First-principles data

stannite-type Cu2ZnGeTe4, -4.5% [110] uniaxial strain by HSE06 → calculated smallest direct gap 0.447 eV, energy relative to the unstrained structure 13.77 meV/atom, uniaxial stress (tension positive) -3.606 GPa
tetragonal CsKH2Cl4 (I422) by r2SCANh → calculated smallest direct gap 6.708 eV
orthorhombic BaCaBeSb2 (Cmc21), under 1 GPa pressure by HSE06 → calculated smallest direct gap 0.782 eV
AgLi2LaP2 (P-3m1), +3% uniaxial strain along [0001], other dimensions held by Hartree-Fock → calculated smallest direct gap 6.104 eV
tetragonal ZnGa2GeN4 (I-42m), under biaxial strain of +1.5% in the (001) plane by HSE06 → calculated smallest direct gap 2.834 eV; vs measured: unstrained ZnGa2GeN4 (alloy, P63mc): band gap 3.02 eV
trigonal SrAg2Se2 (P-3m1) by LDA → calculated smallest direct gap 0.546 eV
tetragonal potassium hexafluorotantalate(V) (P42/mcm) by rSCAN → calculated smallest direct gap 7.092 eV
tetragonal magnesium telluride (P42/mnm), under 0.5 GPa pressure by evGW@r2SCAN → calculated smallest direct gap 4.462 eV; vs measured: MgTe (zincblende, F-43m) at ambient pressure: band gap 3.4 eV (direct, low temperature)
triclinic lithium magnesium borate (P-1), keeping the LiCdBO3 lattice by HSE06 → calculated smallest direct gap 6.041 eV
tetragonal BaMgBiH (P4/nmm) by HSE06 → calculated smallest direct gap 1.573 eV, harmonic mean of the directional hole effective masses 0.274 mₑ, Hill-averaged shear modulus G_H 21.62 GPa, Hill Young's modulus E_H 52.51 GPa, elastic constant C11 77.71 GPa, elastic constant C12 13.28 GPa
monoclinic C3BrN (P21/m), under 2 GPa pressure by rVV10 → calculated smallest direct gap 3.075 eV
orthorhombic AgTlTe (Cmcm) by r2SCAN (remark: doubtful) → calculated smallest direct gap 0.984 eV
tetragonal In2Ga5Sb7 (I-4m2) by HSE03+SOC (remark: doubtful: the gap is so narrow that the bands may be crossed or inverted) → calculated smallest direct gap 0.126 eV
K2CdGeSe4 (I-42m) by B1WC → calculated smallest direct gap 2.929 eV
hexagonal Ca2NI (P63/mmc) by HSE06 → calculated smallest direct gap 3.543 eV
rhombohedral ScAlSb2S6 (R3m) by r2SCAN+D3(BJ) → calculated smallest direct gap 1.317 eV
orthorhombic LiInSSe (I212121), -3% [100] uniaxial strain by HSE06 → calculated smallest direct gap 2.829 eV
monoclinic Li2ScBiTe4 (P2/m), keeping the Li2YBiTe4 lattice by HSE06 → calculated smallest direct gap 1.935 eV
cubic ZrPtSn (F-43m) by mTASK → calculated smallest direct gap 2.316 eV
Hg2Zn2S3Se (R3m) by LDA → calculated smallest direct gap 0.248 eV
tetragonal CdHg2Zn2Se5 (I-4m2), +2% biaxial strain parallel to (001), zero out-of-plane strain by HSE06 → calculated smallest direct gap 0.871 eV
monoclinic In3SbS3 (Cm) by HSE06 → calculated smallest direct gap 0.751 eV
tetragonal KNa2AsO4 (I-42m) by HSE06 → calculated smallest direct gap 5.671 eV
NiAs-type magnesium selenide (P63/mmc), under biaxial strain of +1% in the (0001) plane by LAK → calculated smallest direct gap 3.515 eV; vs measured: unstrained MgSe (zinc blende, F-43m): band gap 4.05 eV (300 K)
gallium monophosphide by HSE06 → calculated smallest direct gap 2.828 eV; vs measured: smallest direct gap 2.74 eV
triclinic RbCdBiBr3Cl3 (P1) by r2SCAN → calculated smallest direct gap 4.130 eV
tetragonal Rb2SrCdAs2 (P-4m2) by LDA (VWN) → calculated smallest direct gap 0.391 eV
Cd3HgS2Te2 (R3m) by HSE12 → calculated smallest direct gap 0.752 eV
monoclinic InAl2GaAs2Sb2 (Pm), under biaxial strain of +1.5% in the (010) plane by r2SCAN+D4 → calculated smallest direct gap 0.280 eV
monoclinic distrontium stannate (P21/m) by revPBE0 → calculated smallest direct gap 4.957 eV; vs measured: Sr2SnO4 (Cmce): optical gap 4.6 eV (roughly, at an unstated temperature, by optical absorption)
tetragonal InBi2O4Br (P4/mmm) by HSE06 → calculated smallest direct gap 3.131 eV
Pb4STe3 (C2/m) by r2SCAN+rVV10 → calculated smallest direct gap 0.933 eV